DFT results

Tl4Nb2S11 in P-1, triclinic
functional: MS2
volume per atom: 26.4 A^3/atom
measured: volume = 25.44 Å³/atom (diffraction)

bromellite (BeO), r2SCAN-optimized structure
functional: HLE17
theoretical direct band gap: 8.78 eV
measured: band gap = 10.5 eV (wurtzite, approximate value)

CrB-type YSi
functional: revPBE
formation energy per atom: -0.84 eV atom⁻¹
measured: formation enthalpy = -135 kJ/mol (298 K)

CdSb in Pbca, orthorhombic
functional: optB86b-vdW
elastic stiffness constant C33: 68.4 GPa
elastic stiffness constant C44: 11.8 GPa
elastic stiffness constant C66: 19.3 GPa

millerite (NiS) in R3m, rhombohedral
functional: DFT (LDA)
formation energy per atom: -0.53 eV atom⁻¹
measured: formation enthalpy = -82 kJ/mol (millerite, 298.15 K)

Rb2In2(Te4O10)(TeO3)2 in P-1, triclinic
functional: MS2
lattice parameter a: 5.783 Å
cell parameter along the b axis: 7.645 Å
lattice parameter c: 11.134 Å
angle between the b and c axes: 78.78 °
∠(a, c): 89.57 °
lattice angle γ: 72.10 °

α-Bi2O3 in P21/c, on the r2SCAN structure
functional: r²SCANh
theoretical direct band gap: 3.60 eV
measured: Bi2O3 (β, tetragonal, P-421c): band gap = 2.58 eV

D024 ZrPd3 in P63/mmc, hexagonal
functional: HSE06+D3
volume per atom: 15.2 A^3/atom
measured: volume = 15.74 Å³/atom (diffraction)